When a B atom occupying a C lattice site (site 2 of 6) in NbSi2C3 (P3m1, trigonal) (5.56% B) is calculated with DFT-LDA, the density of states within about 0.4 eV of the Fermi level is 0.287 states/eV per atom.

When a 2D slab of InCl is calculated with rSCAN, the electron affinity is 2.48 eV.

When cubic Y2O3 (Ia-3) is calculated with DFT (PBE), the lattice constant a is 10.63 Å. In the lab, Y2O3 (Ia-3) shows a = 10.603 Å (cubic).

We ran SCAN on a Ge atom occupying an Al lattice site (site 3 of 3) in CoAg2Al3 (P3m1, trigonal) (1 in 12) (remark: doubtful: it includes the strain energy of another functional's geometry) and found that its substitution energy is 0.66 eV.

When neutral Zr on the Se site in ZrTaSe2Te2 (P2/m, monoclinic) (24-atom cell) is calculated with DFT (PBEsol), the mean outward shift of the defect site's first shell of neighbours is -0.053 Å and the largest shift of a host atom is 0.221 Å.

When a P atom occupying a N lattice site (site 2 of 6) in Ga5AlN6 (P3m1, trigonal) (1 in 24) is calculated with PBE+D3 (remark: doubtful: it includes the strain energy of another functional's geometry), the substitution energy is 2.83 eV.

When the (11-20) face of L11 PtCu (5.4 Å film) is calculated with DFT (PBEsol), the work function is 5.17 eV.

We ran r2SCAN meta-GGA on LiFeSSe (P3m1, trigonal) and found that its volume is 18.2 Å³ per atom.

When a P atom occupying a Ge lattice site (site 3 of 6) in ordered Sn0.25Ge0.75 (Pmn2_1, orthorhombic) (4.17% P) is calculated with DFT-LDA, the computed gap between filled and empty levels is 0.000 eV.

When the (010) surface of Mg4ZnO5 (Immm) (6.3 Å film) is calculated with DFT (PBEsol), the electron affinity is 2.27 eV.

When a neutral S monovacancy (site 5 of 6) in BeCd3Zn2S6 (P3m1, trigonal) (36-atom cell) is calculated with r2SCAN meta-GGA, the mean outward shift of the defect site's first shell of neighbours is -0.329 Å and the largest shift of a host atom is 0.519 Å.

We ran DFT (PBEsol) on ordered In0.5Al0.5P0.5As0.5 (R3m, rhombohedral) (under -1.5% of biaxial strain in the (0001) plane (on the ordered crystal's own axes)) and found that its lattice constant a is 4.014 Å and its lattice constant c is 20.27 Å.

When a sheet of Pb4SSe2Te is calculated with DFT (PBE) (remark: doubtful), the ionization energy is 4.53 eV.

We ran vdW-DF-cx on ZrGeO4 (P2_1/c, monoclinic) and found that its volume is 10.4 Å³ per atom. As measured, ZrGeO4 (I41/a) has a volume of 10.41 Å³/atom (diffraction).

We ran DFT (PBEsol) on the (11-20) face of Hf2TiCN2 (P3m1, trigonal) (9.5 Å film) and found that its density of states within about 0.2 eV of the Fermi level is 0.393 states/eV per atom.

We ran PBE+D3(BJ) on ordered Ga0.5Al0.5As0.5Sb0.5 (R3m, rhombohedral) (remark: doubtful: it includes the strain energy of another functional's geometry) and found that its formation energy is -0.21 eV per atom.

When the (11-20) face of Cd2HgS2Se (P3m1, trigonal) (6.4 Å film) is calculated with WC (remark: doubtful: it includes the strain energy of another functional's geometry), the surface energy is 0.34 J/m².

When the (11-20) face of LiBiO3 (R-3c, rhombohedral) (8.2 Å film) is calculated with TPSS (remark: doubtful: it includes the strain energy of another functional's geometry), the surface energy is 1.08 J/m².

When the (100) face of RbCuTe (P4/nmm, tetragonal) (9.4 Å film) is calculated with HSEsol, the electron affinity is 2.09 eV.

We ran LAK on WMo3Te5Se3 (Pm) (remark: doubtful: it includes the strain energy of another functional's geometry) and found that its formation energy is -0.31 eV per atom.

We ran DFT-LDA on ZnGeSn2O6 (R3, rhombohedral) and found that its formation energy is -1.67 eV per atom.

When the (11-20) face of LuF3 (P-3m1, trigonal) (5.8 Å film) is calculated with r2SCAN meta-GGA, the computed smallest direct gap is 6.529 eV.

We ran MS2 on Se substituting for P in Ir2P (Fm-3m) (1 in 8) (remark: doubtful: it includes the strain energy of another functional's geometry) and found that its substitution energy is 2.64 eV.

We ran r2SCAN+rVV10 on the (110) face of chalcopyrite-type ZnSnSb2 (4.4 Å film) and found that its electron affinity is 4.34 eV.

When the (010) surface of Ga3InN4 (Cm) (6.6 Å film) is calculated with HSE06@PBE, the computed smallest direct gap is 2.207 eV. In experiments on Ga3InN4 (alloy, P63mc), the band gap is 2.55 eV (film, 105 nm, 295 K, optical transmission).

We ran PET-OMat-S (machine-learned potential) on Ba2TiMnSb4 (I-4m2, tetragonal) and found that its formation energy is -0.58 eV per atom.

When Si5C3 (P-43m, cubic) is calculated with PET-OMAD-S (machine-learned potential), the energy of mixing from C and Si in the Fd-3m structure is 131.7 meV/atom.

We ran DFT-LDA on 1T-CrTe2 (P-3m1) and found that its magnetic moment is 0.78 μB per atom. In experiments on it, the saturation moment per atom is 0.5667 μB.

We ran HSE06@PBE on the (010) face of ordered Sn0.5Ge0.5S0.5Te0.5 (Cm, monoclinic) (6.3 Å film) and found that its electron affinity is 4.00 eV.

We ran r2SCAN meta-GGA on a Sn atom occupying a Ga lattice site (site 1 of 3) in ordered Ga0.75Al0.25Sb (R3m, rhombohedral) (1 in 12) and found that its lattice constant a is 4.388 Å, its lattice constant c is 42.75 Å, its mean distance from the doped site to its 4 nearest neighbours is 2.836 Å and its change in volume per atom is 2.329 %.

We ran PET-OMat-S (machine-learned potential) on the (100) surface of LaCuCoGe2 (I-4m2) (8.3 Å film) and found that its surface energy is 1.10 J/m².

We ran DFT (PBEsol) on Zn2HfO4 (Fd-3m, cubic) and found that its density is 7.666 g/cm³, its mean distance to the nearest neighbour is 2.003 Å, its lattice constant a is 8.648 Å and its mean distance from Hf to its 4 nearest neighbours is 1.958 Å.